Simulation summary

| Formula | Symmetry | Case | Functional | Remark | Result | measured |
|---|---|---|---|---|---|---|
| KLaO2 | R-3m | - | DFT-PBE | - | mean electron effective mass 0.84 m_e | - |
| Sr₄Bi₂PN | Amm2, #38 | - | DFT-r2SCAN | - | formation energy -0.83 eV/atom | - |
| BaSrZrSnO6 | P42/m | - | rigid-ion Morse (force field) | doubtful | elastic constant C44 83.26 GPa; Poisson's ratio (Hill average) 0.262; longitudinal speed of sound in a polycrystal 6.832 km/s; transverse speed of sound in a polycrystal 3.880 km/s; elastic Debye temperature 530.9 K | - |
| HfPdSi₄ | Amm2, #38 | at a pressure of 4 GPa | DFT-PBE | - | volume 15.1 Å³/atom | - |
| Al₂B₃N₃P₂ | Cm, #8 | - | DFT-r2SCAN | - | mean electron effective mass 0.45 m_e | - |
| tetragonal SrTiO₃ | - | +0.75% biaxial strain parallel to (001) | PET-OMat-S (machine-learned potential) | - | volume 12.4 Å³/atom | unstrained SrTiO3 (I4/mcm): volume 11.84 Å³/atom (diffraction) |
| ordered In₀.₅Ga₀.₅P₀.₆₂₅As₀.₃₇₅ | Cm, #8 | - | DFT-PBE | - | lattice constant a 14.30 Å; lattice constant b 8.213 Å; lattice constant c 7.145 Å; density 4.709 g/cm³; mean distance to the nearest neighbour 2.469 Å; β of the conventional cell 110.0 ° | - |
| NiS₂O₅ | C2/c, #15 | - | PBE+U | - | net magnetic moment 0.00 μB/atom | - |
| MnTiO2Br2 | Pmm2 | -1% biaxial strain in the (001) plane | DFT-r2SCAN | - | largest spin moment on one atom 4.440 μB | - |
| SrMn2F10 | Pc | - | PBE+U | - | net magnetic moment 0.46 μB/atom | - |
| ordered ZnS₀.₅Se₀.₅ | P4̄m2, #115 | at a pressure of 3 GPa | DFT-PBEsol | - | enthalpy relative to the P3m1 structure -4.49 meV/atom | - |
| AlN | - | -0.75% biaxial strain parallel to (0001) | GW (G0W0@PBE) | - | calculated smallest direct gap 5.669 eV | unstrained AlN (2H, P63mc): band gap 6.2 eV (300 K) |
| trigonal Se | P3₂21, #154 | - | PBE+D4 | - | calculated smallest direct gap 0.489 eV | smallest direct gap 1.95 eV (at an unstated temperature) |
| Cd₂HgS₂Se | P3m1, #156 | - | PBE+D3(BJ) | - | volume 26.4 Å³/atom | - |
| cubic HfO₂ | - | - | DFT-r2SCAN | doubtful: two programs disagree under PBEsol | static dielectric constant 34.8 | static permittivity 22 (single crystal, 298 K, stabilized with 15% yttria) |
| Sc₃Ti₂N₃O₄ | I4̄m2, #119 | - | SCAN | - | mean electron effective mass 0.82 m_e | - |
| SiGe | Cm | - | GW (G0W0@PBE) | doubtful: the step to a band edge, which was taken from another method's bands, may not hold here | calculated smallest direct gap 0.870 eV | - |
| MnCoPdNi | Pmmm, #47 | +0.5% biaxial strain parallel to (001) | DFT-PBEsol | - | lattice constant a 3.619 Å; lattice constant b 3.634 Å; lattice constant c 3.658 Å; density 9.629 g/cm³; mean distance to the nearest neighbour 2.565 Å; shortest distance from Co to its first shell of neighbours 2.565 Å | - |
| ordered Ge₀.₅Si₀.₅C | P3m1, #156 | lattice parameters set to SnSiC₂ values | GW (G0W0@PBEsol) | - | calculated smallest direct gap 3.593 eV | - |
| Al₃B₅N₈ | Cm, #8 | - | DFT-PBEsol | doubtful | hole mass (harmonic mean over directions) 0.716 m_e | - |
| CoCdCr₄O₈ | F4̄3m, #216 | - | LDA+U | not the ground state | net magnetic moment 1.07 μB/atom | - |
| ordered GeS₀.₂₅Se₀.₅Te₀.₂₅ | Pm, #6 | +3.6% strain along the [100] axis, no transverse cell relaxation | rev-vdW-DF2 | - | mean distance to the nearest neighbour 2.564 Å; shortest distance from Ge to its first shell of neighbours 2.418 Å; longest distance from Ge to its first shell of neighbours 2.618 Å | - |
| LiGaGe | P63mc | +2% biaxial strain in the (0001) plane, other dimensions held | rSCAN | - | density of states within about 0.2 eV of the Fermi level 0.042 states/eV per atom; energy relative to the unstrained cell 7.052 meV/atom; mean in-plane stress, positive in tension 3.127 GPa | - |
| δ′-NbN | - | - | DFT (LDA) | - | volume 10.3 Å³/atom | volume 10.55 Å³/atom (diffraction) |